Computed values

| Compound | Space group | System | Method | Calculated E_gap [eV] | measured |
|---|---|---|---|---|---|
| HfMoTiN₃ | #156 | - | DFT-PBEsol | 0.00 | - |
| ordered Hf₀.₂₅Zr₀.₇₅O₂ | #121 | +1% [110] uniaxial strain | DFT-PBEsol | 4.09 | - |
| orthorhombic silicon diselenide | - | +1.5% equibiaxial strain in (001), other strain components zero | r2SCAN+rVV10 | 2.09 | unstrained SiSe2 (phase not stated): band gap = 2.4 eV |
| gallium(II) sulfide (GaS) | - | 2D sheet, uniaxially strained in-plane by +1.5%, normal to a shortest lattice vector, remaining dimensions unchanged | HSE06@PBE | 3.24 | - |
| B1 lead selenide | - | uniaxial strain ∥ [111]: -3%, transverse dimensions constant | GW (G₀W₀@PBE) | 0.28 | unstrained PbSe (Fm-3m): band gap = 0.27 eV (powder, diffuse reflectance) |
| Mn₆SnGeC₂ | #123 | (001)-plane biaxial strain: -3% | DFT-PBE | 0.00 | - |
| MgCdSSe | #156 | (10-10)-plane biaxial strain: -1.6% | HSE06@PBE | 2.21 | - |
| AuCuGa₂O₄ | #187 | at 9 gigapascals | HSEsol | 1.56 | - |
| HfZrSe₃Te | #156 | -1.5% equibiaxial strain in (0001), other strain components zero | rev-vdW-DF2 | 0.00 | - |
| Ta3Cu | Pm-3m | - | DFT-PBEsol | 0.00 | - |
| Zr3Sc | Pm-3m | - | revPBE | 0.00 | - |
| Ag2AuSn | Fm-3m | on the lattice of Ag2NiSn | DFT (LDA) | 0.00 | - |
| ordered W₀.₅Mo₀.₅Te₂ | #187 | - | HSE06@PBE | 1.11 | - |
| TaNiSi₂ | #139 | at 2.5 gigapascals | DFT-PBEsol | 0.00 | - |
| InGaAl₂As₂Sb₂ | #6 | (001)-plane biaxial strain: -1.2% | DFT-r2SCAN | 0.00 | - |
| cubic tungsten trioxide | - | uniaxial strain ∥ [110]: -3%, transverse dimensions constant | B3LYP | 2.02 | unstrained WO3 (P21/c): band gap = 2.6 eV (bulk) |
| In5AlP4As2 | P3m1 | -3% biaxial strain in the (0001) plane, other dimensions held | HSE06@PBE | 1.29 | - |
| K3Cl2I | P-6m2 | - | HSE06@PBE | 4.28 | - |
| MgCdZn2S4 | P3m1 | +1.5% uniaxial strain along [11-20], other dimensions held | PBE0@PBE | 3.26 | - |
| Nb₃Si₄As₂ | #21 | - | DFT (LDA) | 0.00 | - |
| Sc₂V₂PdCu | #123 | - | DFT-PBEsol | 0.00 | - |
| CdZnSSe | #160 | - | DFT-HSE06 | 1.72 | Cd0.5Zn0.5S0.5Se0.5 (wurtzite, P63mc): band gap = 2.43 eV (film, 300 K, optical transmission) |
| ordered Cd₀.₅Zn₀.₅S | #160 | -0.8% [0001] uniaxial strain | DFT-PBEsol | 1.28 | - |
| Ba2LaSbO6 | C2/m | at 3 GPa | HSE06@PBE | 6.09 | - |